Crystal & Symmetry & System & Theory & Remark & Result & observed \\
\hline
CrAgP$_{2}$S$_{6}$ & P2/c & +2.4% [001] uniaxial strain & rev-vdW-DF2 & not the ground state & largest spin moment on one atom 2.827 μB; energy relative to the unstrained cell 3.111 meV/atom; uniaxial stress, positive in tension 2.107 GPa & - \\
NaGeBiTe$_{3}$ & P3m1 & +2% [0001] uniaxial strain & DFT (r2SCAN) & - & volume 31.4 Å³ per atom & - \\
W-Cd compound WCd$_{6}$ & Fm-3m & - & DFT-PBEsol & - & lowest optical phonon at the zone centre (negative if imaginary) 46.30 cm⁻¹ & - \\
strontium zirconium gold antimonide Sr$_{2}$ZrAu$_{3}$Sb$_{4}$ & P-4m2 & - & DFT-PBEsol & - & formation energy -0.58 eV per atom & - \\
nickel antimonide Ni$_{3}$Sb$_{2}$ & Ibam & +2% biaxial strain parallel to (001) & SevenNet-0 (machine-learned potential) & - & volume 16.4 Å³ per atom & - \\
hafnium tantalum antimonide Hf$_{2}$Ta$_{3}$Sb$_{4}$ & Cm & - & MS2 & - & density of states within about 0.2 eV of the Fermi level 0.582 states/eV per atom & - \\
tantalum nitride TaN & P6$_{3}$/mmc & under an applied pressure of 1.5 GPa & DFT (r2SCAN) & - & volume 10.8 Å³ per atom & TaN (P63/mmc) at ambient pressure: volume 9.89 Å³/atom (diffraction) \\
calcium lead sulfide CaPb$_{2}$S$_{3}$ & I4/mmm & - & hybrid DFT (HSE06) & - & formation energy -1.12 eV per atom & - \\
M-Nb2O5 & I4/mmm & +2% uniaxial strain along [110], other dimensions held & hybrid DFT (HSE06) & - & computed band gap 3.23 eV & unstrained Nb2O5 (phase not stated): band gap 3.49 eV \\
GaB2As3 & Imm2 & - & DFT (r2SCAN) & - & volume 16.4 Å³ per atom & - \\
Y$_{2}$Ge$_{3}$Si$_{2}$ & C2/m & - & DFT (r2SCAN) & - & bulk modulus 70 GPa & - \\
HgF & F-43m & - & r2SCAN+D4 & - & computed band gap 0.00 eV & - \\